BaTb2Mn2O7 (C2/m): theory against experiment

Volume: calculated: r²SCAN+U 12.69 Å³/atom; PBE+U 13.1 Å³/atom | expt.: 12.66 Å³/atom (diffraction)